When Ge3Si11 [Imm2] (-1.5% [100] uniaxial strain) is calculated with DFT-PBEsol (remark: doubtful: the gap is so narrow that the bands may be inverted), the effective mass of electrons is 0.27 m0.

When rhombohedral antimony [R-3m] (at 1 gigapascals) is calculated with DFT-PBE, the wavenumber of the lowest-lying optical phonon at the Brillouin zone centre (negative if imaginary) is 97.03 cm⁻¹.

We ran PET-OMat-S (machine-learned potential) on BaPbSr2Hf4O12 [I4/mmm] (-0.5% equibiaxial strain in (001)) and found that its strain energy Es is 0.832 meV per atom and its average in-plane normal stress (+ tensile, − compressive) is -1.874 GPa.

When ordered HfS1.75Se0.25 [P3m1] (-1.5% equibiaxial strain in (0001)) is calculated with PBE+D3(BJ) (remark: doubtful), the εs is 32.9.

We ran DFT (LDA) on Al2CO [P-6m2] (at 6 GPa) and found that its calculated minimum direct band gap is 1.874 eV.

When CdZn2Se3 [P63mc] is calculated with DFT (r2SCAN), the mass density is 5.381 g/cm³, the mean nearest-neighbor separation is 2.484 Å, the a-axis length is 4.097 Å and the c-axis length is 20.38 Å.

When ScCa2TaO6 [Pmm2] is calculated with DFT-PBE, the atomic volume is 13.5 Å^3/atom.

We ran PET-OMat-S (machine-learned potential) on Au4AgPdSn2 [R3m] and found that its stiffness matrix element C11 is 122.3 GPa, its stiffness matrix element C12 is 94.92 GPa, its stiffness matrix element C13 is 79.14 GPa, its stiffness matrix element C33 is 122.4 GPa and its stiffness matrix element C44 is 4.07 GPa.

When In4AlN5 [C2/m] (+2% biaxial strain in the (001) plane) is calculated with DFT-PBEsol, the calculated minimum direct band gap is 0.667 eV.

When BaSi2 (P-3m1) is measured, the volume is 25.20 Å³/atom (diffraction). We ran DFT-PBEsol on trigonal BaSi2 [P-3m1] and found that its atomic volume is 24.6 Å^3/atom.

When sodium niobate [R3m] is calculated with DFT-PBE (remark: doubtful: the cell is unstable against strain in DFT), the Hill Young's modulus EH is 105.2 GPa, the Poisson's ratio (Hill) is 0.376, the polycrystalline longitudinal elastic wave velocity vl is 6.715 km s⁻¹, the polycrystalline transverse sound velocity is 2.993 km s⁻¹ and the θD from the mean sound velocity is 430.4 K.

When ordered MgS0.25Se0.25Te0.5 [Cm] is calculated with PET-OMat-S (machine-learned potential), the ΔEf is -1.06 eV per atom.

When ScAlN2 [R3m] is calculated with DFT (LDA), the atomic volume is 12.1 Å^3/atom.

We ran DFT-PBEsol on ordered Ge0.875Si0.125 [P3m1] (+1% equibiaxial strain in (0001)) and found that its atomic volume is 22.9 Å^3/atom.

In experiments on Li2PdO2 (Immm), the volume is 10.41 Å³/atom (diffraction). When Li2PdO2 [Immm] is calculated with DFT-PBEsol, the atomic volume is 10.3 Å^3/atom.

We ran optB88-vdW on ordered Ge0.5Sn0.5S0.5Se0.5 [R3m] and found that its atomic volume is 25.6 Å^3/atom.

We ran DFT-PBE on Ru2FeNi [C2/m] and found that its magnetic moment per atom is 0.53 Bohr magnetons per atom.

We ran PET-OMAD-S (machine-learned potential) on ordered Hf0.5Ti0.5NbSi2 [Pm] and found that its atomic volume is 15.3 Å^3/atom.

When HfTiGe2Si2 [C2] is calculated with DFT-PBEsol, the density of electronic states g(E) within roughly 0.2 eV on either side of the Fermi level is 0.339 states/eV per atom.

We ran DFT (r2SCAN) on CoNiSi4 [R-3m] (-0.8% uniaxial strain along [0001]) and found that its density of electronic states g(E) within roughly 0.4 eV on either side of the Fermi level is 0.186 states/eV per atom.

We ran DFT-PBE on Ti2NbN3 [Immm] (-0.75% uniaxial strain along [100]) and found that its a-axis length is 3.018 Å, its lattice constant b is 4.315 Å, its c-axis length is 9.194 Å, its mass density is 6.399 g/cm³, its mean nearest-neighbor separation is 2.125 Å and its shortest center-to-vertex distance in the Ti coordination polyhedron is 2.113 Å.

We ran hybrid DFT (HSE06) on a sheet of BiAsSeTe2 and found that its calculated band-gap energy is 0.92 eV.

Experiment gives Co (Fm-3m) a density of 8.8 g/cm³ (fcc, 298 K) and a = 3.552 Å (β, fcc, 298 K). When fcc cobalt is calculated with DFT-PBEsol, the mass density is 9.433 g/cm³, the mean nearest-neighbor separation is 2.448 Å, the a-axis length is 3.462 Å and the avg. NN distance at the Co site (12 neighbors) is 2.448 Å.

When In2AlN3 [Immm] is calculated with optB88-vdW, the atomic volume is 11.8 Å^3/atom.

We ran DFT (LDA) on Mo6AlGe [Pm-3] and found that its atomic volume is 14.5 Å^3/atom.

We ran MEAM (force field) on 10H-silicon carbide [P3m1] (+2.4% equibiaxial strain in (0001)) and found that its strain energy Es is 21.76 meV per atom and its average in-plane normal stress (+ tensile, − compressive) is 13.52 GPa.

When omega-zirconium [P6/mmm] is calculated with DFT-PBEsol (remark: without LO-TO splitting), the highest phonon wavenumber at q = 0 (without LO–TO splitting) is 152 cm⁻¹.

When InGaAlN3 [Cm] (-2.4% uniaxial strain along [100]) is calculated with PET-MAD-S 1.6 (machine-learned potential), the strain energy Es is 5.857 meV per atom and the uniaxial stress σ (positive in tension) is -6.291 GPa.

When a sheet of ordered Hf0.5Zr0.5S2 (+2.4% uniaxial strain along the shortest lattice vector, other dimensions fixed) is calculated with HSE06@PBE, the calculated band-gap energy is 2.12 eV.

When CuIn2GeO6 [P-6m2] (+3% equibiaxial strain in (11-20)) is calculated with DFT (LDA) (remark: doubtful), the density of electronic states g(E) within roughly 0.2 eV on either side of the Fermi level is 0.150 states/eV per atom and the electron spin polarization in an energy window around EF is -9.28 %.

When Cs2CdSnCl6 [P4/mmm] is calculated with DFT-PBEsol (remark: without LO-TO splitting), the highest phonon wavenumber at q = 0 (without LO–TO splitting) is 232 cm⁻¹.

In the lab, GeFe2O4 (Fd-3m) shows a bulk modulus of 196 GPa. When GeFe2O4 [I-42m] is calculated with PET-OMat-S (machine-learned potential) (remark: not the ground state; doubtful: it relaxed to a cell whose proportions differ from the given one's by over 8%), the bulk modulus is 76 GPa.